{"compound": "Hf6Mn3NiIr2", "space_group": "Immm", "method": "GGA-PBEsol", "net magnetic moment [μB/atom]": 0.03}
{"compound": "Co2Cu2Al", "space_group": "I4/mmm", "method": "GGA-PBEsol", "net magnetic moment [μB/atom]": 0.26}
{"compound": "Ti2CuAl3", "space_group": "R-3m", "system": "+2.25% biaxial strain in the (11-20) plane, other dimensions held", "method": "GGA-PBEsol", "net magnetic moment [μB/atom]": 0.09}
{"compound": "Fe2BiSbO8", "space_group": "Immm", "method": "DFT-LDA", "net magnetic moment [μB/atom]": 0.00}
{"compound": "Sc2Mn2Al", "space_group": "Immm", "method": "GGA-PBEsol", "net magnetic moment [μB/atom]": 0.07}
{"compound": "PbMnF6", "space_group": "R-3", "system": "on the lattice of PbReF6", "method": "BEEF-vdW", "net magnetic moment [μB/atom]": 0.38}
{"compound": "Sr6AlFeO2", "space_group": "Fm-3m", "method": "N12", "net magnetic moment [μB/atom]": 0.15}
{"compound": "MgFePt2", "space_group": "P4/mmm", "system": "+1% biaxial strain in the (001) plane", "method": "revTPSS", "net magnetic moment [μB/atom]": 0.90}
{"compound": "NiAg", "space_group": "R-3m", "method": "GGA-PBEsol", "remark": "doubtful", "net magnetic moment [μB/atom]": 0.26}
{"compound": "CrMn2Ga", "space_group": "Fm-3m", "system": "+2.4% biaxial strain in the (001) plane", "method": "SOGGA", "remark": "doubtful", "net magnetic moment [μB/atom]": 0.25}
{"compound": "FeCo2Ga", "space_group": "Fm-3m", "method": "DFT-LDA", "net magnetic moment [μB/atom]": 1.26, "expt.": "saturation moment per atom = 1.26 μB"}
{"compound": "CoPdAgIn", "space_group": "Pmmm", "system": "+4.5% shear strain between [001] and [010]", "method": "GGA-PBEsol", "remark": "doubtful: it relaxed to a cell whose proportions differ from the given one's by over 8%", "net magnetic moment [μB/atom]": 0.26}
{"compound": "HfCrSi2C4", "space_group": "P3m1", "method": "r²SCAN+rVV10", "net magnetic moment [μB/atom]": 0.25}
{"compound": "LiYNiSi", "space_group": "F-43m", "system": "on the lattice of LiYPdSi", "method": "DFT-LDA", "net magnetic moment [μB/atom]": 0.00}
{"compound": "FeCo2Sn4", "space_group": "I4/mmm", "method": "PBEsol+SOC", "net magnetic moment [μB/atom]": 0.27}
{"compound": "FrRuCl6", "space_group": "R-3", "method": "MS-PBEl", "remark": "not the ground state", "net magnetic moment [μB/atom]": 0.38}